Calculated properties

Crystal & Space group & Case & measured & Method & Remark & Cell volume per atom [Å3/atom] \\
\hline
Al3 As2 P1 & P3m1 & - & - & PBE+D2 & - & 21.7 \\
B2 Co1 Tm2 & Pnma & - & - & DFT-PBE & - & 16.1 \\
Bi1 Fe2 La2 Zn3 & Cmcm & - & - & DFT-PBE & - & 21.5 \\
anatase hafnium oxide & - & biaxial ε∥ = -2%, (001) plane & unstrained HfO2 (P21/c): volume = 11.53 Å³/atom (diffraction) & DFT-PBE & - & 13.9 \\
CdZnTe2 & Pmn21 & +1% biaxial strain in the (001) plane & - & DFT-PBE & - & 33.2 \\
Mn2AlB2 MAB phase & Cmmm & - & volume = 9.35 Å³/atom (diffraction) & DFT-PBE & - & 9.1 \\
B2 Ga2 In1 P5 & I-4m2 & biaxial ε∥ = -1%, (001) plane & - & PET-OMAD-S (machine-learned potential) & - & 16.9 \\
W3Mo5N8 & P-3m1 & - & - & DFT-PBE & doubtful: the cells may differ in a second way, such as a distortion that only some of them made, so their differences needn't come from the stated change & 10.1 \\